Within PBE+D3(BJ), PtTe (space group P63/mmc) is found to have a mass density of 12.53 g cm⁻³, an average nearest-neighbor distance ⟨dNN⟩ of 2.795 Å, an a of 4.207 Å, a cell parameter along the c axis of 5.579 Å and a shortest Pt–X distance (X any atom) of 2.790 Å. Experimentally, PtTe (P63/mmc) has a = 4.138, c = 5.461 Å (NiAs type).
Within r2SCAN+rVV10, Ge2BiGaSe5 (space group P3m1) is found to have a mass density of 6.219 g cm⁻³, an average nearest-neighbor distance ⟨dNN⟩ of 2.657 Å, an a of 3.873 Å, a cell parameter along the c axis of 16.83 Å and a first-shell ⟨d⟩ at the Se site of 2.802 Å.
CeIr3B2 (space group P6/mmm) was studied in GGA-PBEsol, where its mass density equals 15.27 g cm⁻³, its average nearest-neighbor distance ⟨dNN⟩ equals 2.365 Å, its a equals 5.456 Å, its cell parameter along the c axis equals 3.115 Å and its mean distance d_avg of the 20 nearest atoms from the Ce site equals 3.141 Å. In the lab, it shows a = 5.52, c = 3.066 Å (diffraction).
In2SbAs (space group I-42m) was studied in GGA-PBE, where its mass density equals 5.377 g cm⁻³, its average nearest-neighbor distance ⟨dNN⟩ equals 2.736 Å, its a equals 6.417 Å and its cell parameter along the c axis equals 25.58 Å.
Within r2SCAN meta-GGA, elpasolite Cs2AgSbCl6 is found to have a mass density of 3.845 g cm⁻³, an average nearest-neighbor distance ⟨dNN⟩ of 2.881 Å, an a of 10.70 Å and a mean distance d_avg of the 2 nearest atoms from the Cl site of 2.674 Å. Experimentally, Cs2AgSbCl6 (Fm-3m) has a = 10.664 Å (213 K, diffraction).
Within rev-vdW-DF2, AlBAs2 (space group C2/m) is found to have a mass density of 4.408 g cm⁻³, an average nearest-neighbor distance ⟨dNN⟩ of 2.119 Å, an a of 25.22 Å, a length of lattice vector b of 3.569 Å, a cell parameter along the c axis of 6.360 Å and a lattice angle β of the conventional cell of 98.92 degrees.
Within GGA-PBEsol, NaZnHI2 (space group Pmmm) is found to have a mass density of 4.807 g cm⁻³, an average nearest-neighbor distance ⟨dNN⟩ of 2.557 Å, an a of 3.701 Å, a length of lattice vector b of 4.025 Å, a cell parameter along the c axis of 7.959 Å and a mean distance d_avg of the 2 nearest atoms from the I site of 2.866 Å.
Within GGA-PBEsol, Pb3VN3 (space group Cmcm) is found to have a mass density of 9.358 g cm⁻³, an average nearest-neighbor distance ⟨dNN⟩ of 2.092 Å, an a of 8.612 Å, a length of lattice vector b of 10.94 Å, a cell parameter along the c axis of 5.382 Å and a mean distance d_avg of the 5 nearest atoms from the Pb site of 2.747 Å.
Within GGA-PBEsol, CePdAs (space group P63/mmc) is found to have a mass density of 8.673 g cm⁻³, an average nearest-neighbor distance ⟨dNN⟩ of 2.702 Å, an a of 4.300 Å, a cell parameter along the c axis of 7.688 Å and a mean distance d_avg of the 3 nearest atoms from the Pd site of 2.482 Å. When it is measured, a = 4.376, c = 7.812 Å.
ordered Ge0.2Si0.8C (space group R3m) was studied in GGA-PBE, where its mass density equals 3.756 g cm⁻³, its average nearest-neighbor distance ⟨dNN⟩ equals 1.904 Å, its a equals 3.127 Å, its cell parameter along the c axis equals 38.39 Å and its mean distance d_avg of the 4 nearest atoms from the Ge site equals 1.956 Å.
LiAgB2C2 (space group P-3m1) was studied in GGA-PBEsol, where its mass density equals 5.130 g cm⁻³, its average nearest-neighbor distance ⟨dNN⟩ equals 1.903 Å, its a equals 2.773 Å, its cell parameter along the c axis equals 7.799 Å and its mean distance d_avg of the 18 nearest atoms from the Ag site equals 2.724 Å.
Within GGA-PBEsol, LaSbIn2O6 (space group R32) is found to have a mass density of 7.092 g cm⁻³, an average nearest-neighbor distance ⟨dNN⟩ of 2.168 Å, an a of 5.830 Å, a cell parameter along the c axis of 13.99 Å and a mean distance d_avg of the 3 nearest atoms from the Sb site of 2.209 Å.
Within GGA-PBE, double perovskite Ba2MgWO6 (space group Fm-3m) (-1.5% uniaxial strain parallel to [001]) is found to have a mass density of 7.076 g cm⁻³, an average nearest-neighbor distance ⟨dNN⟩ of 2.147 Å, a minimum first-shell coordination distance d_min of O of 1.940 Å, a maximum distance from O to its first-shell neighbors of 2.155 Å and an average transverse strain of 0.477 %.
Mn2AuAl (space group P4/mmm) was studied in GGA-PBE, where its mass density equals 9.149 g cm⁻³, its average nearest-neighbor distance ⟨dNN⟩ equals 2.696 Å, its a equals 3.318 Å, its cell parameter along the c axis equals 5.503 Å and its mean distance d_avg of the 10 nearest atoms from the Al site equals 2.710 Å.
Within GGA-PBEsol, spinel CoCr2O4 (space group Fd-3m) (-1.6% (001) biaxial strain) is found to have a mass density of 5.334 g cm⁻³, an average nearest-neighbor distance ⟨dNN⟩ of 1.956 Å, a minimum first-shell coordination distance d_min of Co of 1.948 Å, a maximum distance from Co to its first-shell neighbors of 1.948 Å and an ε⊥ (normal to the (001) plane) of 1.901 %. Measurements on unstrained CoCr2O4 (Fd-3m) find a density of 5.14 g/cm³ (298 K).
Within GGA-PBE, BaPbF2I2 (space group R-3m) is found to have a mass density of 5.173 g cm⁻³, an average nearest-neighbor distance ⟨dNN⟩ of 3.013 Å, an a of 4.415 Å, a cell parameter along the c axis of 36.30 Å and a mean distance d_avg of the 7 nearest atoms from the I site of 3.722 Å.